According to MACE-MPA-0 (machine-learned potential), BaGa2Al2 [Imm2] (remark: without LO-TO splitting) has a highest phonon wavenumber at q = 0 (without LO–TO splitting) of 276 cm^-1.
At the DFT (PBE) level, ZrO2 [P42/nmc] (+3% biaxial strain in the (001) plane, other dimensions held) (remark: without LO-TO splitting) shows a highest phonon wavenumber at q = 0 (without LO–TO splitting) of 585 cm^-1. Measurements on unstrained ZrO2 (tetragonal, P42/nmc) find a highest zone-centre phonon of 648 cm⁻¹ (powder, Raman spectroscopy).
At the Stillinger-Weber (force field) level, a sheet of MoSe2 (-0.5% uniaxial strain along a shortest lattice vector) (remark: without LO-TO splitting) shows a highest phonon wavenumber at q = 0 (without LO–TO splitting) of 403 cm^-1.
According to DFT (PBEsol), a 2D sheet of SnSSe (-1.6% biaxial strain in its plane) (remark: without LO-TO splitting) has a highest phonon wavenumber at q = 0 (without LO–TO splitting) of 337 cm^-1.
At the PET-OMAD-S (machine-learned potential) level, Nb5C2N3 [#71] (remark: without LO-TO splitting) shows a highest phonon wavenumber at q = 0 (without LO–TO splitting) of 666 cm^-1.
At the CHGNet 0.3.0+D3(BJ) (machine-learned potential) level, scandium aluminum nitride (Sc2AlN3) [#164] (remark: without LO-TO splitting) shows a highest phonon wavenumber at q = 0 (without LO–TO splitting) of 671 cm^-1.
At the MACE-MPA-0 (machine-learned potential) level, the Pd-Fe-Co-Ni compound PdFeCoNi [#25] (remark: without LO-TO splitting) shows a highest phonon wavenumber at q = 0 (without LO–TO splitting) of 212 cm^-1.
At the DFT (PBEsol) level, HfSiO4 [P-6m2] (-4.5% biaxial strain in the (0001) plane) (remark: without LO-TO splitting) shows a highest phonon wavenumber at q = 0 (without LO–TO splitting) of 1197 cm^-1. As measured, unstrained HfSiO4 (I41/amd) has a highest zone-centre phonon of 1022 cm⁻¹ (powder, Raman spectroscopy).
At the DFT (PBEsol) level, 4H-germanium (-2% biaxial strain in the (0001) plane) (remark: without LO-TO splitting) shows a highest phonon wavenumber at q = 0 (without LO–TO splitting) of 300 cm^-1. In the lab, unstrained Ge (diamond, Fd-3m) shows a highest zone-centre phonon of 300.7 cm⁻¹ (single crystal, 298 K, Raman scattering).
At the MACE-MPA-0 (machine-learned potential) level, magnesium silicon arsenide [#166] (remark: without LO-TO splitting) shows a highest phonon wavenumber at q = 0 (without LO–TO splitting) of 280 cm^-1.
At the PBE+D3(BJ) level, ordered In0.5Ga0.5S [#160] (-1% biaxial strain in the (0001) plane) (remark: without LO-TO splitting) shows a highest phonon wavenumber at q = 0 (without LO–TO splitting) of 330 cm^-1.
According to PBE+D3(BJ), BiSbS2I2 [#31] (remark: without LO-TO splitting) has a highest phonon wavenumber at q = 0 (without LO–TO splitting) of 309 cm^-1.
According to r2SCAN meta-GGA, zinc-blende CdTe [F-43m] (remark: without LO-TO splitting) has a highest phonon wavenumber at q = 0 (without LO–TO splitting) of 137 cm^-1. In experiments on it, the highest zone-centre phonon is 141 cm⁻¹ (Raman scattering).
At the CHGNet 0.3.0 (machine-learned potential) level, PbSrFeBiO6 [#216] (remark: not the ground state; without LO-TO splitting) shows a highest phonon wavenumber at q = 0 (without LO–TO splitting) of 604 cm^-1.
According to DFT (PBEsol), beta-silicon carbide (+2% biaxial strain in the (111) plane) (remark: without LO-TO splitting) has a highest phonon wavenumber at q = 0 (without LO–TO splitting) of 775 cm^-1. When unstrained SiC (3C (zinc blende), F-43m) is measured, the highest zone-centre phonon is 797.5 cm⁻¹ (292 K, FTIR reflectance).
According to optB88-vdW, hafnium oxide [#137] (+3% uniaxial strain along [100]) (remark: without LO-TO splitting) has a highest phonon wavenumber at q = 0 (without LO–TO splitting) of 654 cm^-1. In experiments on unstrained HfO2 (monoclinic, P21/c), the highest zone-centre phonon is 774 cm⁻¹ (highest Raman-active mode, Raman spectroscopy).
According to DFT (PBEsol), KNbO3 [P4mm] (+1.6% uniaxial strain along [100]) (remark: without LO-TO splitting) has a highest phonon wavenumber at q = 0 (without LO–TO splitting) of 568 cm^-1. In the lab, unstrained KNbO3 (orthorhombic perovskite, Amm2) shows a highest zone-centre phonon of 600 cm⁻¹ (ceramic, 300 K, Raman).
According to vdW-DF-C09, MoSi2-type Hf2Cu (remark: without LO-TO splitting) has a highest phonon wavenumber at q = 0 (without LO–TO splitting) of 165 cm^-1.
At the DFT (PBE) level, ordered PbS0.5Se0.5 [#166] (remark: without LO-TO splitting) shows a highest phonon wavenumber at q = 0 (without LO–TO splitting) of 182 cm^-1.
At the DFT (PBE) level, gallium phosphide [#216] (on the lattice of GaAs) (remark: without LO-TO splitting) shows a highest phonon wavenumber at q = 0 (without LO–TO splitting) of 292 cm^-1. Experiment gives unstrained GaP (zinc blende, F-43m) a highest zone-centre phonon of 367 cm⁻¹ (Raman spectroscopy).
At the PET-OMat-S (machine-learned potential) level, hafnium iron tin carbide (Hf3Fe6Sn2C) [#164] (remark: without LO-TO splitting) shows a highest phonon wavenumber at q = 0 (without LO–TO splitting) of 312 cm^-1.
At the DFT (PBE) level, titanium orthosilicate [#65] (-2% biaxial strain in the (001) plane) (remark: without LO-TO splitting) shows a highest phonon wavenumber at q = 0 (without LO–TO splitting) of 866 cm^-1.
At the PBE+D3(BJ) level, WMoSe4 [Pmmn] (+1% uniaxial strain along [010]) (remark: without LO-TO splitting) shows a highest phonon wavenumber at q = 0 (without LO–TO splitting) of 338 cm^-1.
At the r2SCAN meta-GGA level, SrGaGeH [#156] (+2% biaxial strain in the (10-10) plane) (remark: without LO-TO splitting) shows a highest phonon wavenumber at q = 0 (without LO–TO splitting) of 1159 cm^-1.